First-principles data

Ti2AuB2 [Cmmm] | r2SCAN | a: 3.049 Å | lattice constant b: 11.39 Å | unit-cell parameter c: 3.384 Å | ρ_calc: 8.882 g cm⁻³ | mean nearest-neighbour (NN) spacing: 2.118 Å
CN6O [Pnma], under 8 GPa | r2SCAN+D3(BJ) | a: 5.023 Å | lattice constant b: 4.984 Å | unit-cell parameter c: 12.80 Å | ρ_calc: 2.322 g cm⁻³ | mean nearest-neighbour (NN) spacing: 1.169 Å | d_min(N–first shell): 1.117 Å [measured: CN6O (Pnma): a = 5.431, b = 5.797, c = 13.8 Å (150 K, diffraction, on the paper's own axes)]
8H-SiC [P63mc], at 7.5 GPa | r2SCAN | a: 3.046 Å | unit-cell parameter c: 19.92 Å | ρ_calc: 3.326 g cm⁻³ | mean nearest-neighbour (NN) spacing: 1.865 Å | d_min(Si–first shell): 1.865 Å | distance from Si to its farthest first-shell neighbor: 1.873 Å [measured: SiC (6H, P63mc) at ambient pressure: density = 3210 kg/m³ (300 K); SiC (8H, P63mc) at ambient pressure: a = 3.079, c = 20.147 Å (300 K)]
ZnNiLa2C [P4/mmm] | r2SCAN | a: 5.395 Å | unit-cell parameter c: 3.630 Å | ρ_calc: 6.506 g cm⁻³ | mean nearest-neighbour (NN) spacing: 2.455 Å
CS2 [R-3c], at 4 GPa | r2SCAN+D3(BJ) | a: 11.00 Å | unit-cell parameter c: 13.78 Å | ρ_calc: 2.102 g cm⁻³ | mean nearest-neighbour (NN) spacing: 1.546 Å | d_min(S–first shell): 1.544 Å | distance from S to its farthest first-shell neighbor: 1.547 Å [measured: CS2 (phase not stated) at ambient pressure: density = 1.5539 g/cm³ (157.5 K)]
Mg2SrP2O8 [P-3] | r2SCAN | a: 5.234 Å | unit-cell parameter c: 7.845 Å | ρ_calc: 2.910 g cm⁻³ | mean nearest-neighbour (NN) spacing: 1.667 Å
SnPb2STe2 [P3m1], -1.6% (0001) biaxial strain | r2SCAN | a: 4.376 Å | unit-cell parameter c: 11.06 Å | ρ_calc: 7.428 g cm⁻³ | mean nearest-neighbour (NN) spacing: 3.081 Å | d_min(Te–first shell): 3.144 Å | distance from Te to its farthest first-shell neighbor: 3.242 Å
CoRuTa [P63/mmc] | r2SCAN | a: 4.223 Å | unit-cell parameter c: 5.284 Å | ρ_calc: 13.88 g cm⁻³ | mean nearest-neighbour (NN) spacing: 2.506 Å | d_min(Co–first shell): 2.438 Å | distance from Co to its farthest first-shell neighbor: 2.773 Å